{"compound": "Mg2Hg4Se5S", "space_group": "Cm", "system": "+1.5% biaxial strain in the (100) plane", "method": "BEEF-vdW", "average volume per atom [Å3/atom]": 29.9}
{"compound": "Li2BaAsP", "space_group": "I4mm", "method": "PET-OMat-S (machine-learned potential)", "compression modulus [GPa]": 45}
{"compound": "MgCd4SSe4", "space_group": "#160", "method": "r²SCAN", "calculated density [g cm⁻³]": 4.943, "average distance from each atom to its closest neighbor [Å]": 2.597, "unit-cell edge length a [Å]": 4.275, "unit cell dimension c [Å]": 52.34, "mean bond length between the Cd site and its 4 nearest neighbours [Å]": 2.626}
{"compound": "NiB", "space_group": "I41/amd", "expt.": "NiB (Cmcm): volume = 8.02 Å³/atom (diffraction)", "method": "r²SCAN", "average volume per atom [Å3/atom]": 7.9}